{"compound": "Ag5Au2", "space_group": "C2/m", "system": "+1% biaxial strain in the (100) plane", "method": "DFT-PBEsol", "V/N [Å³ per atom]": 16.8}
{"compound": "orthorhombic CdPb3SSe3", "space_group": "Imm2", "system": "+2% strain applied along the [100] axis", "method": "rVV10", "V/N [Å³ per atom]": 28.4}
{"compound": "monoclinic Ge2Se3Sn4Te3", "space_group": "P2/m", "system": "-1% isotropic strain within the (001) plane", "method": "DFT (LDA)", "V/N [Å³ per atom]": 26.1}
{"compound": "cubic lanthanum ferrite", "method": "DFT-PBEsol", "remark": "doubtful", "V/N [Å³ per atom]": 11.0, "lab value": "LaFeO3 (Pnma): volume 12.14 Å³/atom (275 K, diffraction)"}
{"compound": "trigonal As2LaLi3", "space_group": "P-3m1", "method": "DFT (r2SCAN)", "V/N [Å³ per atom]": 19.2}
{"compound": "orthorhombic CoNiRuSi6", "space_group": "Imm2", "system": "under an applied pressure of 6 GPa", "method": "MACE-MPA-0 (machine-learned potential)", "V/N [Å³ per atom]": 13.4}
{"compound": "cubic AgHgPd2", "space_group": "Fm-3m", "method": "rSCAN", "V/N [Å³ per atom]": 16.9}
{"compound": "AgPd2Sn4", "space_group": "R-3m", "method": "PET-OMat-S (machine-learned potential)", "V/N [Å³ per atom]": 22.9}
{"compound": "tetragonal BGa4P5", "space_group": "I-4m2", "method": "DFT-PBEsol", "V/N [Å³ per atom]": 18.2}
{"compound": "trigonal As2In4NP", "space_group": "P3m1", "method": "GFN1-xTB (tight binding)", "V/N [Å³ per atom]": 24.6}
{"compound": "wurtzite SnC", "space_group": "P63mc", "method": "DFT (r2SCAN)", "V/N [Å³ per atom]": 16.1}
{"compound": "tetragonal HfIr5Sn4", "space_group": "P4/mmm", "method": "OFR2", "V/N [Å³ per atom]": 17.1}
{"compound": "La4RhAg3", "space_group": "Pmm2", "system": "-1.5% biaxial strain in the (100) plane", "method": "DFT (r2SCAN)", "V/N [Å³ per atom]": 27.3}
{"compound": "tetragonal Cu3Nb2", "space_group": "I4/mmm", "method": "PET-OMat-S (machine-learned potential)", "V/N [Å³ per atom]": 14.7}
{"compound": "triclinic La4Pd3Rh", "space_group": "P-1", "system": "P1 configuration, 50% heteroatomic pairs", "method": "PET-MAD-S 1.6 (machine-learned potential)", "V/N [Å³ per atom]": 24.6}
{"compound": "Cd6Ag2Ga", "space_group": "P-3m1", "method": "PET-MAD-S 1.6 (machine-learned potential)", "V/N [Å³ per atom]": 19.9}
{"compound": "triclinic GaGeIn2Zn2", "space_group": "P1", "system": "-0.8% isotropic strain within the (001) plane", "method": "hybrid DFT (HSE06)", "remark": "doubtful: this method may have relaxed the cell to another structure than the given one", "V/N [Å³ per atom]": 20.2}
{"compound": "hexagonal AlB5N4P2", "space_group": "P-6m2", "method": "rVV10", "V/N [Å³ per atom]": 12.4}
{"compound": "rhombohedral BeHgS2", "space_group": "R3m", "method": "PBEsol+D3(BJ)", "V/N [Å³ per atom]": 18.8}
{"compound": "tetragonal Fe2Hf3Ni", "space_group": "I4/mmm", "system": "I4/mmm configuration, 56% heteroatomic pairs", "method": "vdW-DF3-opt1", "V/N [Å³ per atom]": 15.0}
{"compound": "X2-Y2SiO5", "space_group": "C2/c", "system": "+2% biaxial strain in the (001) plane", "method": "DFT-PBEsol", "V/N [Å³ per atom]": 13.6, "lab value": "unstrained Y2SiO5 (C2/c): volume 13.32 Å³/atom (diffraction)"}
{"compound": "orthorhombic CdMg2Se4Sn", "space_group": "Pmmm", "method": "SevenNet-l3i5 (machine-learned potential)", "V/N [Å³ per atom]": 23.5}
{"compound": "GeTiO3", "space_group": "P4mm", "method": "DFT (r2SCAN)", "V/N [Å³ per atom]": 12.6}
{"compound": "trigonal Al3As2Ga3Sb4", "space_group": "P3m1", "method": "SG4", "V/N [Å³ per atom]": 26.8}
{"compound": "Zr3HfCN3", "space_group": "P4/mmm", "method": "rVV10", "V/N [Å³ per atom]": 12.5}
{"compound": "monoclinic Cd2Hg2MgTe5", "space_group": "C2/m", "method": "SevenNet-l3i5 (machine-learned potential)", "V/N [Å³ per atom]": 28.9}
{"compound": "monoclinic Hf5Ta2", "space_group": "C2/m", "method": "SevenNet-0 (machine-learned potential)", "V/N [Å³ per atom]": 20.9}
{"compound": "Mo2Ir3Zn", "space_group": "P4/mmm", "method": "OFR2", "V/N [Å³ per atom]": 14.3}
{"compound": "tetragonal La4O3", "space_group": "I4/mmm", "method": "WC", "V/N [Å³ per atom]": 19.3}
{"compound": "Fe4CoSn4", "space_group": "I4/m", "method": "DFT (r2SCAN)", "V/N [Å³ per atom]": 18.5}
{"compound": "tetragonal barium iron niobate", "space_group": "P4/mmm", "system": "P4/mmm configuration, 67% heteroatomic pairs", "method": "DFT-PBEsol", "V/N [Å³ per atom]": 13.0}
{"compound": "Nb2CoNiSi4", "space_group": "Pm", "method": "DFT (r2SCAN)", "V/N [Å³ per atom]": 13.1}